Computed values

We ran rev-vdW-DF2 on substitutional Si on the S site in 2H-TaS<sub>2</sub> [P6<sub>3</sub>/mmc] (1 of 16 replaced) and found that its N(E) within ~0.4 eV of E<sub>F</sub> is 0.643 states/eV per atom.
When a neutral Ni vacancy (12-fold site) in Ni<sub>2</sub>CuAl<sub>5</sub> [R3m] (simulation box of 32 atoms) is calculated with r²SCAN+rVV10, the N(E) within ~0.4 eV of E<sub>F</sub> is 0.392 states/eV per atom.
When PdZn<sub>3</sub> [I4/mmm] is calculated with HSE06, the N(E) within ~0.2 eV of E<sub>F</sub> is 0.260 states/eV per atom.
We ran PBEsol on substitutional S on the O site in Ba<sub>2</sub>SrRuO<sub>6</sub> [R-3] (1 of 18 replaced) (remark: not the ground state) and found that its N(E) within ~0.4 eV of E<sub>F</sub> is 0.416 states/eV per atom, its spin polarization around the Fermi energy is 67.05 %, its net magnetic moment of the simulation cell (spin only) is 5.984 Bohr magnetons and its maximum local spin moment is 1.098 Bohr magnetons.
When substitutional Ag on the In site in MgLaZnIn<sub>2</sub> [I-4m2] (1 of 10 replaced) is calculated with HSE06, the substitution energy is 0.44 eV.
When HfSn<sub>2</sub>SiO<sub>8</sub> [Immm] is calculated with PBEsol, the E<sub>form</sub> is -2.34 eV atom⁻¹.
We ran r²SCAN on a neutral O vacancy (site 2 of 5) in ordered Cd<sub>0.125</sub>Zn<sub>0.875</sub>O [Pmm2] (simulation box of 32 atoms) and found that its average displacement of first-nearest-neighbor atoms away from the defect site is -0.180 angstrom and its largest displacement magnitude among host-lattice atoms is 0.256 angstrom.
We ran HSE06 on a neutral As vacancy (next to 1 B) in Ga<sub>2</sub>B<sub>4</sub>As<sub>3</sub>Sb<sub>3</sub> [P3m1] (vs. pure elements, 36 atoms/cell) (remark: doubtful: it includes the strain energy of another functional's geometry) and found that its ΔE<sub>f</sub> is 2.95 eV.
We ran r²SCAN on InBNP [Cm] and found that its lattice constant a is 12.91 angstrom, its lattice parameter b is 3.034 angstrom, its unit cell dimension c is 7.110 angstrom, its density is 4.471 g cm⁻³, its mean NN distance is 1.793 angstrom and its conventional unit cell angle β is 114.5 degrees.
When a (10-10) slab of LiF<sub>2</sub>H [R-3m] (t<sub>film</sub> = 5.2 Å) is calculated with HSE06, the surface energy is 0.41 J/m2.
When substitutional Se on the I site (site 3 of 3) in CuInBrI<sub>3</sub> [P1] (1 of 15 replaced) is calculated with PBEsol+D3(BJ), the net magnetic moment of the simulation cell (spin only) is 0.999 Bohr magnetons and the maximum local spin moment is 0.223 Bohr magnetons.
When ordered Al<sub>0.5</sub>In<sub>0.5</sub>As<sub>0.25</sub>Sb<sub>0.75</sub> [C2] is calculated with HSE06, the calculated E<sub>g</sub> is 1.09 eV.
When a (1 0 0) slab of stannite Cu<sub>2</sub>HgSiTe<sub>4</sub> [I-42m] (t<sub>film</sub> = 12.2 Å) is calculated with HSE12, the conduction band minimum below the vacuum level is 4.62 eV.
As measured, NiAsS (P213) has a volume of 15.34 Å³/atom (diffraction). When NiAsS [Pca21] is calculated with PBEsol, the cell volume per atom is 14.7 Å^3/atom.
We ran SCAN+rVV10 on a (0 0 1) slab of YIrO<sub>4</sub> [P2<sub>1</sub>/c] (t<sub>film</sub> = 7.2 Å) and found that its ionisation energy is 5.09 eV.
When ScTaO<sub>4</sub> [P2<sub>1</sub>] is calculated with r²SCAN, the conduction-band effective mass is 2.24 m0.